formula, symmetry, case, theory, remark, ΔHf [eV per atom], measured
Hf2ZrSnS8, C2/m, -, GGA-PBEsol, doubtful: it includes the strain energy of another functional's geometry, -1.25, -
SrCaTiSnO6, Pmmm, -, BLYP, -, -2.74, -
LaIn3, Pm-3m, -, PBEsol+D3(BJ), doubtful: it includes the strain energy of another functional's geometry, -0.54, "formation enthalpy = -209 kJ/mol (AuCu3 type, 298 K, calorimetry)"
ScAl2B5N8, Cm, -, r²SCAN, -, -1.02, -
α-silicon nitride, P31c, -, LDA, doubtful: it includes the strain energy of another functional's geometry, -1.48, "formation enthalpy = -828.7 kJ/mol (powder, 298.15 K, fluorine combustion calorimetry)"
Mo3S4SeTe, Cm, -, r2SCAN+D3(BJ), -, -0.88, -
GaAl2N3, Cmc21, -, PET-OMAD-S+D3(BJ) (machine-learned potential), -, -1.26, -
ZrTiNb2B8, Cmmm, -, PET-OMat-S (machine-learned potential), -, -0.86, -
WPb2, P6222, -, r²SCAN, doubtful: it includes the strain energy of another functional's geometry, 1.11, -
BN, Fmm2, "sheet, 1 layer", r²SCAN, doubtful: it includes the strain energy of another functional's geometry, -1.40, -
Nb3S2O2, Pm, -, GGA-PBE, -, -1.50, -
Os3RuP8, C2/m, -, PET-OMat-S (machine-learned potential), -, -0.55, -
GeSc2Se2Te2, Pmm2, -, GGA-PBEsol, doubtful: it includes the strain energy of another functional's geometry, -0.97, -
Ti2BiAlO6, R3, -, GGA-PBE, doubtful: it includes the strain energy of another functional's geometry, -2.47, -
Ti2TaNi3Ge3, Amm2, -, LDA, doubtful: it includes the strain energy of another functional's geometry, -0.64, -
ordered Zn0.25Cd0.75O, P-43m, -, revPBE, -, -0.99, -